Q: What does GGA-PBE give for tetragonal Mn2Co3Ni3 (space group P-4m2) (under uniaxial strain of -1% in the [001] direction)?
A: The cell volume per atom is 11 A^3/atom.

Q: What does AM05 give for rutile tin dioxide?
A: The harmonic average of the effective mass of holes over crystal directions is 1.431 mₑ.

Task: estimate the GGA-PBEsol result for trigonal YAlN2 (space group P3m1) ((0001) biaxial strain, ε = -1.6%).
Answer: a-axis length 3.392 Å, unit-cell edge length c 11.07 Å, calculated density 4.333 g/cm3, mean NN distance 1.997 Å, shortest Al–neighbor distance in the first coordination shell 1.872 Å and largest Al–ligand distance in the first coordination shell 2.025 Å

Q: What does GLLB-SC give for orthorhombic ordered Hf0.25Ti0.75O2 (space group Immm) ((001) biaxial strain, ε_∥ = +2.25%, ε_⊥ = 0)?
A: The harmonic average of the effective mass of holes over crystal directions is 2.252 mₑ.

Q: What does GGA-PBEsol give for rhombohedral KZn2BO3Cl2 (space group R32) ((0001) biaxial strain, ε = +0.8%)?
A: The a-axis length is 4.994 Å, the unit-cell edge length c is 25.52 Å, the calculated density is 2.708 g/cm3, the mean NN distance is 1.898 Å, the shortest O–neighbor distance in the first coordination shell is 1.380 Å and the largest O–ligand distance in the first coordination shell is 1.380 Å.
Measurements on unstrained KZn2BO3Cl2 (R32) find a = 4.962, c = 26.386 Å (293 K, X-ray diffraction).

Q: What does DFT-LDA give for orthorhombic ordered In0.75Ga0.25P (space group Amm2) ((001) biaxial strain, ε = -1.5%)?
A: The electron effective mass m* is 0.06 mₑ.

Q: What does PET-OMAD-S (machine-learned potential) give for monoclinic AgGaSSe (space group C2) (C2-ordered)?
A: The enthalpy of formation is -0.5 eV per atom.

Q: What does rev-vdW-DF2 give for orthorhombic AlBN2 (space group Amm2)?
A: The calculated bandgap is 2.5 eV.

Task: estimate the PET-MAD-S 1.6 (machine-learned potential) result for trigonal KTlI2 (space group P-3m1).
Answer: cell volume per atom 44 A^3/atom

Task: estimate the GGA-PBEsol result for trigonal Cs2PtC2 (space group P-3m1).
Answer: calculated minimum direct energy gap 1.274 eV

Q: What does GFN1-xTB (tight binding) give for hexagonal B2NAs (space group P-6m2) (remark: doubtful: it relaxed to a cell whose proportions differ from the given one's by over 8%)?
A: The cell volume per atom is 12 A^3/atom.

Task: estimate the GGA-PBEsol result for CuFeSe2 (space group P-42m).
Answer: density of states N(E) averaged over approximately E_F ± 0.4 eV 0.397 states/eV per atom and largest atomic spin magnetic moment 2.790 Bohr magnetons